Simulation summary

At the PBE+U level, Gd₃O₄Br [Cmcm, orthorhombic] shows a net moment of 0.0 μB/atom.
According to PBE, La₂MnPdSi₂ [P2₁/c, monoclinic] has a net moment of 0.0 μB/atom.
At the LDA level, ordered CdMnSe₀.₅Te₁.₅ [Cm, monoclinic] (+3% (001) biaxial strain) shows a net moment of 1.2 μB/atom.
According to TPSS, Al5Co2MnPtNi [Pm] has a net moment of 0.1 μB/atom.
According to r²SCAN, AuMnS₂ [R3̄m, rhombohedral] has a net moment of 0.0 μB/atom.
At the PBE level, PbMnTi₂O₆ [P4/mmm, tetragonal] shows a net moment of 0.5 μB/atom.
According to LDA, MoAsF [P-6m2] has a net moment of 0.1 μB/atom.
At the WC level, Mn₂Fe₂PtNi₃ [Amm2, orthorhombic] (uniaxially strained by -0.5% along [100]) shows a net moment of 1.8 μB/atom.
At the WC level, HfCrC₂ [P4/mmm, tetragonal] (remark: not the ground state) shows a net moment of 0.4 μB/atom.
At the r²SCAN level, Mg₄V₆WO₁₆ [I4̄3m, cubic] shows a net moment of 0.4 μB/atom.
At the SCAN level, rhombohedral bismuth ferrite [R3c, rhombohedral] shows a net moment of 0.0 μB/atom. Experiment gives BiFeO3 (perovskite) a saturation moment per atom of 0.01 μB (in a saturating field, 5 K, weak ferromagnetism of canted antiferromagnet, epitaxial film, SQUID magnetometry).
According to PBE+U, Eu₃Ir₄In₄ [I4̄3m, cubic] has a net moment of 1.9 μB/atom.
At the PBE level, AgCrS₂ (silver chromium disulfide) [R3m, rhombohedral] (AFM stacking of FM (101̄0) layers) shows a net moment of 0.0 μB/atom.
At the PBE+U level, zircon-type lutetium orthovanadate [I4₁/amd, tetragonal] shows a net moment of 0.0 μB/atom.
At the LDA level, NiFe [P4/nmm] (started as P4/nmm) shows a net moment of 1.5 μB/atom. In the lab, Fe0.5Ni0.5 (alloy, Fm-3m) shows a saturation moment per atom of 1.65 μB (magnetisation).
At the PBEsol level, Cr₃Mn₃Zn₂C₂ [P4̄m2, tetragonal] (remark: doubtful) shows a net moment of 0.9 μB/atom.